DFT results

crystal, space group, system, theory, result, lab value
tetragonal GaZn2CuS4, I-42m, (101)-oriented surface, r2SCAN+rVV10, surface energy γ 0.8 J m-2, -
orthorhombic BiAc2Te, Pmmn, -, r2SCAN, calculated density 8.33 g/cm3; signed distance to the hull of all other phases (positive above) 1 meV per atom; cohesive energy (E_coh) 4.45 eV atom⁻¹; DOS at the Fermi level 0.40 per eV per atom, -
kotulskite (PdTe), P63/mmc, -, r2SCAN, spin polarization P of the electric current (P < 0 for minority spin) 0.00 %; min. plasma freq. over all directions 5.01 eV; plasma frequency maximized over polarization directions 6.47 eV; resistivity–mean free path product 11.4 10⁻¹⁶ Ω m²; ρ × λ (best axis) 8.1 10⁻¹⁶ Ω m²; ρλ figure of merit along the least favorable axis 14.4 10⁻¹⁶ Ω m², -
orthorhombic CuRhNd, Imma, -, r2SCAN, atomic volume 18 Å³/atom, -
tetragonal Nb5Ge3, -, (101)-oriented surface, r2SCAN, surface energy γ 1.9 J m-2, -
wurtzite-derived ZnSiN2, -, -, Boltzmann equation in r2SCAN, "Wigner coherence term as a fraction of the total lattice thermal conductivity at 300 K (r2SCAN, Boltzmann transport) 0.41 %; κL anisotropy (max/min) at 300 K from the r²SCAN phonon BTE 1.19; lattice thermal conductivity along the least conductive direction at 300 K (BTE, r2SCAN) 50.73 W/mK; mean phonon Γ/ω at 300 K (r2SCAN BTE) 0.75 %; r2SCAN direction-averaged lattice thermal conductivity κL at 300 K 54.4 W/mK", -
Y2Si, Cmcm, -, r2SCAN, calculated density 4.36 g/cm3; signed distance to the hull of all other phases (positive above) 80 meV per atom; cohesive energy (E_coh) 4.93 eV atom⁻¹; DOS at the Fermi level 0.27 per eV per atom, -
monoclinic SnSi2Te6, C2/c, "temperature: 300, bands: hse06, carriers: holes, doping: 19", strained cells' stresses (r2SCAN+rVV10), longitudinal elastic modulus (AMSET input) 36 GPa, -
hexagonal Ni12Ca2As7, P-6, -, r2SCAN, ΔHf -0.5 eV atom⁻¹, -
Ca2Ge7O16, P-4b2, -, r2SCANh, calculated Eg^dir 4.93 eV; calculated density 4.70 g/cm3; signed distance to the hull of all other phases (positive above) 0 meV per atom, "optical gap 5.5 eV (powder, diffuse reflectance)"
monoclinic Pt2Ni3B2, C2/m, "(201)-oriented surface, spin-restricted", r2SCAN, electron work function 5.2 eV, -
tetragonal VHfSi, I4/mmm, -, "r2SCAN, harmonic", "lowest Γ-point optical phonon frequency (r2SCAN, negative if imaginary) 117 1/cm; highest q = 0 phonon frequency from the analytic part of the r2SCAN dynamical matrix 382 1/cm; DFT (r2SCAN) frequency of the lowest-lying period-doubling lattice mode (imaginary taken as negative) 75 1/cm; r²SCAN minimum phonon frequency (negative if imaginary, otherwise set to 0) 0 1/cm; highest r2SCAN phonon frequency 393 1/cm; r²SCAN mean phonon frequency 239 1/cm", -
monoclinic FeCuAg2O4, P2/m, -, r2SCAN+U, ΔHf -0.9 eV atom⁻¹, -
tetragonal Rh3P2, P-4m2, -, LDA, bulk modulus 250 GPa, -
monoclinic MgGeO3, C2/c, temperature: 300, "Boltzmann equation in PET-MAD, on a structure that the potential relaxed and DFT didn't", "MLIP-BTE ⟨κ_lat⟩ at 300 K 12.28 W/mK; lattice thermal conductivity along the most conductive direction at 300 K from the Boltzmann transport equation with a machine-learned potential 17.64 W/mK; smallest principal value of the MLIP-based BTE lattice thermal conductivity tensor at 300 K 9.19 W/mK; ratio of κL along the most conductive direction to that along the least conductive at 300 K (Boltzmann transport, ML interatomic potential) 1.92; MLIP-BTE average κ_lat at 300 K with no isotope scattering 12.62 W/mK; mode-averaged relative phonon linewidth ⟨Γ/ω⟩ (MLFF + BTE, 300 K) 1.13 %", -
Cu5Zn2Ge, I4/mmm, -, r2SCAN, calculated band gap 0.0 eV, -
rhombohedral AlInZn3O6, R3m, -, r2SCAN's bands fitted to HSE06's (with spin-orbit coupling), SOC-included HSE06 gap of the input bands 3.09 eV, -
hexagonal CuBaSb, P63/mmc, -, r2SCAN, ΔHf -0.8 eV atom⁻¹, -
orthorhombic V2ZnO6, Pbcn, -, HSE06, calculated Eg^dir 3.55 eV, "V2ZnO6 (C2/m): smallest direct gap 2.6 eV (powder, diffuse reflectance)"
tetragonal WMgSr2O6, -, -, DD-RSH-CAM with spin-orbit coupling, calculated lowest direct band-to-band transition energy minus band gap in DD-RSH-CAM 0.02 eV, -
MgTi4Co5, R-3m, -, r2SCAN, maximum on-site magnetic moment 1.34 μ_B; saturation magnetic polarisation Js 0.27 T; magnitude of the spin polarization at the Fermi level 91 %; energy of the lowest non-ferromagnetic order relative to the ferromagnetic state 57 meV per magnetic atom, -
orthorhombic Zn2Cu10Ca, Fmmm, -, r2SCAN, net magnetization 0.0 μ_B/atom, -
tetragonal ordered Ga0.5Al0.5Sb, P-4m2, "temperature: 300, grain: 20", HSE06, phonon thermal conductivity along c at 300 K from Boltzmann transport calculations with the HSE06 hybrid functional 43.04 W/mK, -
triclinic Zr3Lu4O12, P-1, -, r2SCAN, atomic volume 13 Å³/atom, -